Calculated properties

PtPd3Se8 (No. 12), neutral interstitial Pt, 36-atom cell / r2SCAN+rVV10 / N(E) within ~0.4 eV of EF: 0.348 states/eV per atom
Hf2TaIr (No. 123) / HSE06 / N(E) within ~0.4 eV of EF: 0.633 states/eV per atom
Pd3CuO6 (No. 65), neutral missing Pd atom (4-fold site), 30-atom cell / r2SCAN / N(E) within ~0.4 eV of EF: 0.510 states/eV per atom
NiZn2Al6 (No. 189), (10-10) slab, 17.9 Å film / HSE12s / theoretical bandgap: 0.0 eV
SrTcO3 (No. 12), Bi atom occupying a Tc lattice site, 1 in 6 / LDA (remark: doubtful) / total magnetic moment per cell: 0.243 Bohr magnetons / highest spin moment of any atom: 0.174 Bohr magnetons
NbW6Mo (No. 123), neutral missing W atom (site 3 of 3), 32-atom cell, from the pure elements / r2SCAN / energy of formation: 3.8 eV
YMnGe (No. 62), Mo atom occupying a Mn lattice site, 1 in 8 / PBEsol / unit cell dimension a: 6.976 Å / b: 4.015 Å / unit-cell parameter c: 7.971 Å / average nearest-neighbor distance at the 4-coordinate dopant site: 2.626 Å / relative change in volume per atom: 0.784 %
ordered Ga0.25Al0.75As (No. 156), neutral Ga on the As site (site 4 of 4), 32-atom cell / vdW-DF-C09 / highest spin moment of any atom: 0.017 Bohr magnetons
V3CrMn (Cmcm) / r2SCAN+rVV10 / N(E) within ~0.2 eV of EF: 0.647 states/eV per atom
cadmium(II) iodide (No. 164) / HSE06+D3 / theoretical smallest valence-to-conduction band gap at the same k-point: 3.424 eV; vs experimental value: CdI2 (P63mc): smallest direct gap 3.8 eV (at an unstated temperature, by optical reflectivity, on a single crystal)
LaCo3CuC (P6/mmm) / SCAN+rVV10 / N(E) within ~0.4 eV of EF: 0.663 states/eV per atom
Sc6SiSe5, (010) film, about 12 Å thick ({110} on the underlying cubic axes), with Al for the outermost Sc / LDA / work function: 4.7 eV
Pt2Cu, slab cut parallel to the (001) plane, about 11 Å thick, with Ni for the outermost Pt / r2SCAN / N(E) within ~0.2 eV of EF: 1.038 states/eV per atom / spin polarization ratio near the Fermi energy: -46.29 % / highest spin moment of any atom: 0.998 Bohr magnetons
MgV2Rh3 (P4/mmm), (110) surface, 8.0 Å film / r2SCAN+rVV10 / surface energy: 2.4 J m⁻²
ZnLuGaSeTe3 (No. 1) / r2SCAN / V/N: 32 Å^3/atom
Ca2LaSe3 (No. 164), Br atom occupying a Se lattice site (next to 3 Ca and 3 La), 1 in 12 / mBEEF / N(E) within ~0.4 eV of EF: 0.335 states/eV per atom
VSnS4 (No. 13), 2D slab, 1 layer / HISS / highest spin moment of any atom: 1.101 Bohr magnetons
RbTl2F7 (No. 65), (100) slab, 10.3 Å film / PBEsol / electron affinity (EA): 6.4 eV
BaZnGa (No. 62), (010) slab, 7.3 Å film / HSE06 / N(E) within ~0.2 eV of EF: 0.623 states/eV per atom
BaFeSi3 (No. 107) / HSE06 / N(E) within ~0.4 eV of EF: 0.538 states/eV per atom
Ca2Ni2OF11 (No. 1), close pair / r2SCAN+rVV10 / total magnetic moment per cell: 2 Bohr magnetons / highest spin moment of any atom: 0.858 Bohr magnetons / pair interaction energy (negative = attractive): -0.010 eV
KSrSb (P63/mmc) / HSE06 (remark: doubtful) / electron effective mass: 0.17 m₀
HfRu2FeC (No. 10), Zr atom occupying a Hf lattice site, 1 in 6 / r2SCAN / N(E) within ~0.4 eV of EF: 0.429 states/eV per atom
ordered Ga0.75Al0.25N (No. 42) / DD-RSH-CAM / theoretical largest eigenvalue gap in the neighborhood of the Fermi level: 4.229 eV / theoretical electronic gap between occupied and empty levels: 4.229 eV; vs experimental value: Ga0.75Al0.25N (alloy): optical gap 4.2 eV (film, nanostructure, 10 K, approximate absorption edge, waveguide layer in GaN quantum dot heterostructure, photoluminescence excitation)